DFT results

HfZrS₂Se₂ (P3m1), Sb incorporated on the Se sublattice (site 4 of 4), substituted fraction x = 1/16
functional: HSE06+D3(BJ)
remark: doubtful
net spin moment of the cell: 0.000 μB
largest spin moment on one atom: 0.000 μB

antiperovskite Co₃PdN
functional: HSE12s
remark: doubtful: the cells may be in different spin or electronic states, so their differences needn't come from the stated change
largest spin moment on one atom: 2.216 μB
measured: Co3PdN (Pm-3m): ordered moment 1.2 μB (film, for Co, magnetometry)

NbWSe₃Te (P3m1), neutral Se vacancy (site 2 of 6), 48-atom cell, μ_i = μ_i(pure element)
functional: r2SCAN
remark: doubtful: it includes the strain energy of another functional's geometry
formation energy: 3.7 eV

La3Cu4Al4 (I-42m), Au substituting for Cu, 1 in 12
functional: HSE12
density of states within about 0.4 eV of the Fermi level: 0.380 states/eV per atom

TiVO₄ (P2₁/m)
functional: HSE06
lattice constant a: 5.848 Å
lattice constant b: 3.674 Å
lattice constant c: 8.904 Å
density: 2.828 g/cm³
mean distance to the nearest neighbour: 1.762 Å
β of the conventional cell: 91.46 °

MnCo₂Al (Fm-3m), Cu incorporated on the Mn sublattice, substituted fraction x = 1/8
functional: PBEsol
substitution energy: 1.0 eV

HfPtCuIn (F-43m), neutral B interstitial, 32 atoms/cell
functional: r2SCAN
density of states within about 0.4 eV of the Fermi level: 0.346 states/eV per atom

Pt₂Sn₃ (P6₃/mmc), Ga incorporated on the Sn sublattice (10-fold site), Ga doping level: 4.17%
functional: r2SCAN
remark: doubtful: differences from other cells or methods may come from unequal k-meshes, smearings or other settings
density of states within about 0.4 eV of the Fermi level: 0.299 states/eV per atom

Mo₄S₅Se₂Te (Pm), two-dimensional crystal, 2L
functional: LDA
computed smallest direct gap: 1.180 eV

USiS (P4/nmm), neutral H interstitial, 24-atom cell, μ_i = μ_i(pure element)
functional: PBEsol
formation energy: 0.2 eV

Ti₂NiAl (I4/mmm), neutral Al vacancy, 32-atom cell, μ_i = μ_i(pure element)
functional: optPBE-vdW
remark: doubtful: it includes the strain energy of another functional's geometry
formation energy: 3.1 eV

perovskite LuGaO3 (Pnma), (100) surface, 11.0 Å film
functional: LDA
ionization energy: 6.6 eV